DFT results

Within BLYP, rhombohedral RbTbSe2 (space group R-3m, no. 166) (remark: 4f levels left out) is found to have a calculated band-gap energy of 2.07 eV.
Within HSEsol, orthorhombic bixbyite Mn2O3 (remark: in its own antiferromagnetic order) is found to have a net spin moment of 0.00 Bohr magnetons per atom.
Measurements on Ba2GdInSe5 (Cmc21) find a = 4.269, b = 18.79, c = 13.269 Å (153 K, diffraction, on the paper's own axes). Within vdW-DF-cx, Ba2GdInSe5 (space group Cmc21) is found to have a cell parameter a of 4.277 Å, a length of lattice vector b of 18.652 Å and a c-axis length of 13.187 Å.
When TbMnO3 (Pnma) is measured, the smallest direct gap is 1.7 eV (single crystal, 295 K, ellipsometry). orthorhombic TbMnO3 was studied in SCAN (remark: 4f levels left out), where its calculated minimum direct energy gap equals 1.46 eV.